Formula; Space group; System; expt.; Method; Remark; Result
CsOH; Cmc2₁, no. 36; -; -; r2SCAN0; -; "a 4.306 Å; cell parameter along the b axis 11.385 Å; c-axis lattice parameter 4.486 Å"
tetragonal Na3PS4; P-421c; -; highest zone-centre phonon 570 cm⁻¹ (powder, 100 K, Raman); BEEF-vdW; without LO-TO splitting; ω_max(Γ) 539 cm-1
MnP-type NiSi; Pnma, no. 62; -; a = 5.186, b = 3.331, c = 5.625 Å (powder X-ray diffraction, on the paper's own axes); rVV10; -; "a 5.201 Å; cell parameter along the b axis 3.378 Å; c-axis lattice parameter 5.673 Å"
Cr₂SiO₄; Fddd, no. 70; -; volume 10.89 Å³/atom (diffraction); DFT-LDA; it relaxed far from the starting structure; volume 10 Å³ per atom
delta-Ni₂Si; -; -; a = 5.007 Å (powder XRD at room temperature, on the paper's own axes); vdW-DF3-opt2; -; "a 4.998 Å; cell parameter along the b axis 3.716 Å; c-axis lattice parameter 7.029 Å"
sphene (CaTiSiO₅); C2/c, no. 15; -; CaTiSiO5 (sphene): formation enthalpy -2596.6 kJ/mol (298.15 K); vdW-DF3-opt2; -; ΔEf -3.3 eV atom⁻¹
SrIn₂As₂; P6₃/mmc, no. 194; -; -; DFT-LDA; -; "effective isotropic shear modulus μ 32.5 GPa; Young's modulus (isotropic average) 81.2 GPa; aggregate Poisson's ratio 0.248; C11 99.8 GPa; C12 30.9 GPa; C13 32.2 GPa"
Ni2NbSn; Fm-3m; -; volume 14.58 Å³/atom (diffraction); optB86b-vdW; -; volume 15 Å³ per atom
rock-salt VN; Fm3̄m, no. 225; -; a = 4.132 Å; SCAN; -; a 4.151 Å
GdFeO3; Pnma; -; highest zone-centre phonon 640.5 cm⁻¹ (powder, 80 K, Raman); vdW-DF3-opt2; without LO-TO splitting; ω_max(Γ) 559 cm-1
layered LiVO₂; -; -; a = 2.83, c = 14.87 Å (298 K); PBE+D3; -; "a 2.823 Å; c-axis lattice parameter 14.656 Å"
Al2W3O12; Pbcn; -; -; r2SCAN meta-GGA; -; "a 12.609 Å; cell parameter along the b axis 9.077 Å"
CdSiP2; I-42d; -; Debye temperature 282 K (chalcopyrite); vdW-DF-cx; -; "longitudinal sound velocity 5.77 km s⁻¹; S-wave velocity VS 3.12 km s⁻¹; Debye characteristic temperature 372 K"
rock-salt LaSe; -; -; a = 6.044 Å (diffraction); B3LYP; -; a 6.173 Å
FeCr₂O₄; Fd3̄m, no. 227; -; formation enthalpy -1446 kJ/mol (298 K); DFT (PBE); -; ΔEf -1.7 eV atom⁻¹
A15 V₃Sn; -; -; -; HSE06+D3; -; spin contribution to the V magnetic moment 1.84 μ_B
scheelite-type BaWO4; I41/a; -; -; DFT (PBE); -; volume 17 Å³ per atom
Heusler Ru₂MnGe; -; -; -; RPBE; -; ΔEf -0.3 eV atom⁻¹
Mn₂ZnAs₂; P3̄m1, no. 164; -; -; MS2; in its own antiferromagnetic order; magnetization M 0.0 Bohr magnetons per atom
chalcopyrite AgFeSe2; I-42d; -; band gap 0.23 eV (chalcopyrite); PBE0; -; theoretical Eg 2.4 eV
spinel Ni₃S₄; -; -; -; DFT (PBE); -; magnetization M 0.0 Bohr magnetons per atom
C11b Hf₂Cu; -; -; volume 18.64 Å³/atom (diffraction); MACE-MPA-0 (a learned potential that was trained on PBE), at its own relaxed structure and not DFT's; -; volume 19 Å³ per atom
rock-salt NaF; Fm3̄m, no. 225; on the r2SCAN structure; optical gap 10.6 eV (lowest absorption peak); an optimally tuned hybrid; -; theoretical Eg 12.6 eV
P-phase NaNbO₃; Pbcm, no. 57; on the r2SCAN structure; smallest direct gap 4.45 eV (295 K, spectroscopic ellipsometry); B3LYP; -; theoretical direct gap Eg^dir 4.23 eV
Fe₂As; P4/nmm, no. 129; -; a = 3.63, c = 5.98 Å (C38); MS2; -; "a 3.521 Å; c-axis lattice parameter 6.117 Å"
B4C; Cm; -; -; optB88-vdW; in the model cell's axes, which needn't be the real crystal's; "C11 499 GPa; C12 94.9 GPa; C13 91.7 GPa; C33 547 GPa; C44 206 GPa; C66 185 GPa"
zinc-blende AlSb; -; -; highest zone-centre phonon 319 cm⁻¹ (infrared reststrahlen reflectivity); r2SCAN+rVV10; without LO-TO splitting; ω_max(Γ) 317 cm-1
C15 LaRh₂; Fd3̄m, no. 227; -; volume 18.63 Å³/atom (diffraction); PET-MAD (a learned potential that was trained on r2SCAN), at its own relaxed structure and not DFT's; -; volume 19 Å³ per atom
alpha-BeCl₂; Ibam, no. 72; -; volume 22.58 Å³/atom (diffraction); PET-OMat (a learned potential that was trained on PBE), at its own relaxed structure and not DFT's; -; volume 28 Å³ per atom
Pd₂HfIn; Fm3̄m, no. 225; -; -; DFT-LDA; -; volume 17 Å³ per atom
anosovite-type Ta₃N₅; -; -; formation enthalpy -849.8 kJ/mol, or -1.101 eV/atom (powder, high-temperature oxide melt drop solution calorimetry); RPBE; -; ΔEf -0.9 eV atom⁻¹
HfAg; P4/nmm, no. 129; -; -; r2SCAN meta-GGA; -; "a 3.420 Å; c-axis lattice parameter 6.577 Å"